Calculated properties

In experiments on PdBiSe (P213), the band gap is 0 eV (a metal, no gap).
Q: What does MGGAC give for PdBiSe in P213?
A: The computed band-gap energy is 0.00 eV.

Q: What does DFT-HSE06 give for the hexagonal Sn₃Pt₂Sc₃(101̄0) surface in P6̄2m (6.4 Å film)?
A: The computed band-gap energy is 0.00 eV.

Task: estimate the DFT-HSE06 result for the (100) surface of InB4Sb5 in Imm2 (7.5 Å film).
Answer: computed band-gap energy 0.98 eV

Q: What does DFT-HSE06 give for Li2MgCd3Sc2Te8 in C2?
A: The computed band-gap energy is 2.58 eV.

Q: What does DFT-HSE06 give for the orthorhombic AgAu(001) surface in Pmma (10.0 Å film)?
A: The computed band-gap energy is 0.00 eV.

Task: estimate the DFT-HSE06 result for orthorhombic CuAg₉ in Pmmm.
Answer: computed band-gap energy 0.00 eV

Task: estimate the HISS result for a sheet of TiMo2S6 in Cm (2 layers).
Answer: computed band-gap energy 0.62 eV

Q: What does DFT-r2SCAN give for the monoclinic ordered Zr₁.₅Ti₀.₅MoN₃(110) surface in C2/m (8.9 Å film)?
A: The computed band-gap energy is 0.00 eV.

Task: estimate the DFT (LDA) result for a thin (001)-oriented layer of Al₃Mn₄ (about 10 Å thick ({100} on the underlying cubic axes), with Cd for the outermost Al).
Answer: computed band-gap energy 0.00 eV

Task: estimate the DFT-r2SCAN result for the tetragonal Au₃Ni(110) surface in P4/mmm (6.1 Å film).
Answer: computed band-gap energy 0.00 eV

Task: estimate the DFT-HSE06 result for a thin (100)-oriented layer of ScY₄Sb₅ (about 14 Å thick ({310} on the underlying cubic axes)).
Answer: computed band-gap energy 0.00 eV

Q: What does HISS give for monoclinic In₂HgCu₂S₅ in Cm?
A: The computed band-gap energy is 1.22 eV.

Task: estimate the optB88-vdW result for a (010) film of Hf3Pd2NiGaAl2 (about 12 Å thick ({10-10} on the underlying hexagonal axes), with Pt for the outermost Pd).
Answer: computed band-gap energy 0.00 eV

Q: What does HSEsol+SOC give for monoclinic ordered PbS₀.₆Se₀.₄ in C2/m?
A: The computed band-gap energy is 0.21 eV.

Task: estimate the DFT-HSE06 result for Sc2InSi2 in P4/mbm.
Answer: computed band-gap energy 0.00 eV

Task: estimate the HISS result for rhombohedral CuCo₂Sc₄ in R3̄m.
Answer: computed band-gap energy 0.00 eV

Q: What does DFT-HSE06 give for the tetragonal La₄SrTe₅(100) surface in I4/mmm (6.8 Å film)?
A: The computed band-gap energy is 0.00 eV.

Task: estimate the DFT (LDA) result for the (100) surface of BaGaAlTe4 in P4/nbm (16.8 Å film).
Answer: computed band-gap energy 1.23 eV

Task: estimate the GW (G0W0 from r²SCAN) result for the (100) surface of Cd6SSe4Te in C2 (6.5 Å film).
Answer: computed band-gap energy 3.21 eV

Q: What does HISS give for the hexagonal ordered LaNiGe₀.₅Si₀.₅(112̄0) surface in P6̄m2 (4.1 Å film)?
A: The computed band-gap energy is 0.00 eV.

Q: What does DFT-HSE06 give for the tetragonal ordered Hg₀.₆Zn₀.₄Te(100) surface in I4̄m2 (4.5 Å film)?
A: The computed band-gap energy is 2.19 eV.

Task: estimate the MGGAC result for the trigonal IrLa₂(101̄0) surface in P3̄m1 (3.6 Å film).
Answer: computed band-gap energy 0.00 eV

Q: What does DFT-r2SCAN give for the α-UNa₂O₄(100) surface (11.4 Å film)?
A: The computed band-gap energy is 1.85 eV.

Q: What does DFT-HSE06 give for orthorhombic LaAsTe in Pnma?
A: The computed band-gap energy is 0.44 eV.

As measured, bulk GeP (C2/m) has a band gap of 0.9 eV.
Task: estimate the DFT-PBEsol result for a sheet of GeP in R3m (4 layers) (remark: doubtful: the gap is so narrow that the bands may be crossed or inverted).
Answer: computed band-gap energy 0.07 eV

Q: What does r²SCAN-L give for tetragonal Al₈Ru in I4/mmm?
A: The computed band-gap energy is 0.00 eV.

Q: What does rVV10 give for orthorhombic Hg₂CdSTe₂ in Cmc2₁?
A: The computed band-gap energy is 0.00 eV.

Task: estimate the DFT-HSE06 result for the rhombohedral ZrTi₂CrN₄(112̄0) surface in R3m (7.6 Å film).
Answer: computed band-gap energy 0.00 eV

Task: estimate the DFT-HSE06 result for the (100) surface of LaAg5Zn7 in C2 (13.7 Å film).
Answer: computed band-gap energy 0.00 eV

Task: estimate the DFT-r2SCAN result for the hexagonal V₂HfB₆(101̄0) surface in P6/mmm (18.2 Å film).
Answer: computed band-gap energy 0.00 eV

Task: estimate the r²SCAN+rVV10 result for a sheet of HfSn2S4Se2 in C2/m (1 layer).
Answer: computed band-gap energy 0.81 eV

Task: estimate the EV93 result for trigonal Pb₂MgS₂Se in P3m1.
Answer: computed band-gap energy 0.96 eV